Computed values

| Formula | Symmetry | System | Method | Computed band gap [eV] | experiment |
|---|---|---|---|---|---|
| ordered AlSe$_{0.25}$S$_{0.75}$ | No. 156 | constrained to the Ga$_{4}$SeS$_{3}$ lattice | GW (G₀W₀@PBE) | 2.02 | - |
| MoHfN$_{2}$ | No. 164 | -4.5% isotropic strain within the (0001) plane | PW91 | 0.00 | - |
| PtNi3SiGe3 | Pm | -1% biaxial strain in the (001) plane | PBEsol | 0.00 | - |
| VAlBa$_{2}$Se$_{6}$ | No. 123 | - | PW91 | 0.00 | - |
| ordered Ga$_{1.5}$In$_{0.5}$O$_{3}$ | No. 146 | - | revPBE | 1.59 | Ga1.5In0.5O3 (alloy): band gap 4.55 eV (PLD film) |
| Cd$_{2}$PCl | No. 99 | - | rev-vdW-DF2 | 1.03 | - |
| Ge$_{2}$Sc$_{2}$Te$_{5}$ | No. 164 | [0001] axis strained by +1.5%, remaining dimensions unchanged | B3LYP | 1.56 | - |
| tetragonal lead(II) titanate | - | [001] axis strained uniaxially by +1% | PBEsol | 1.64 | - |
| ordered LuSe$_{0.75}$S$_{0.25}$ | No. 221 | - | PW91 | 0.00 | - |
| ordered WSe$_{1.5}$Te$_{0.5}$ | No. 187 | P3m1 configuration, 15% heteroatomic pairs | HSE06 | 0.87 | - |
| stishovite (silicon(IV) oxide) | - | - | HSE06 | 7.11 | optical gap 8.75 eV (single crystal, 290 K, optical absorption threshold) |
| zinc-blende aluminium arsenide | - | -1% isotropic strain within the (111) plane | HSE06@PBE | 2.07 | unstrained AlAs (F-43m): band gap 2.2 eV (298 K) |
| Ag$_{2}$MgSiSe$_{4}$ | No. 82 | constrained to the MgAg$_{2}$SiS$_{4}$ lattice | MS2 | 2.04 | - |
| ordered MgS$_{0.5}$Se$_{0.5}$ | No. 115 | - | HSE06 | 3.84 | - |
| orthorhombic iron tetraboride | - | +3% isotropic strain within the (010) plane | r2SCAN | 0.00 | unstrained FeB4 (Pnnm): band gap 0 eV (a metal, no gap) |
| Ni$_{2}$ThGe$_{2}$ | No. 139 | +1.5% isotropic strain within the (001) plane | LAK | 0.00 | - |
| MoSTe | - | two-dimensional (2D) nanosheet | HSE06@PBE | 1.71 | - |
| ordered Cd$_{0.5}$Zn$_{0.5}$Te | No. 115 | [100] axis strained by -1.5%, remaining dimensions unchanged | HSE06@PBE | 1.70 | - |
| PbB2SnO6 | R-3 | - | HSE06@PBE | 4.75 | - |
| bismuth tellurium chloride | No. 186 | -0.8% isotropic strain within the (0001) plane | LDA (VWN) | 1.14 | BiTeCl (P63mc): band gap 0.77 eV (an absorption edge that doping may raise slightly, at 5 K, by infrared transmission, on thin flakes) |
| w-boron nitride | - | [0001] axis strained uniaxially by +1% | GW (G₀W₀@LDA) | 7.03 | unstrained BN (phase not stated): band gap 6.4 eV (300 K, indirect) |
| Ba$_{8}$As$_{4}$OH$_{2}$ | No. 139 | - | r²SCAN+D4 | 0.92 | - |
| TiSiO4 | Cmmm | - | GW (G₀W₀@PBE) | 2.87 | - |
| VW$_{2}$N$_{3}$ | No. 31 | - | SCAN | 0.00 | - |
| LaPbAgTeO$_{6}$ | No. 216 | - | HSE06@PBE | 2.64 | - |
| MoCr2Si6 | C222 | +1% biaxial strain in the (010) plane | PBEsol | 0.21 | - |
| Li3Ag2F5 | Immm | +1.6% biaxial strain in the (001) plane | HSE06 | 2.75 | - |
| ordered Sn$_{0.25}$Ge$_{0.75}$ | No. 164 | -1.6% isotropic strain within the (0001) plane | HSE06 | 0.00 | - |
| ordered Hf$_{0.25}$Ti$_{0.75}$Si | No. 31 | Pmn21 configuration, 20% heteroatomic pairs | r2SCAN | 0.00 | - |
| Pb2BiPS6 | C2/m | - | rSCAN | 0.00 | - |
| TiZrHfN$_{3}$ | No. 156 | +1.6% biaxial strain parallel to (0001), zero out-of-plane strain | LDA | 0.00 | - |
| CdMgHF$_{3}$ | No. 63 | +1.5% isotropic strain within the (001) plane | PBEsol | 4.10 | - |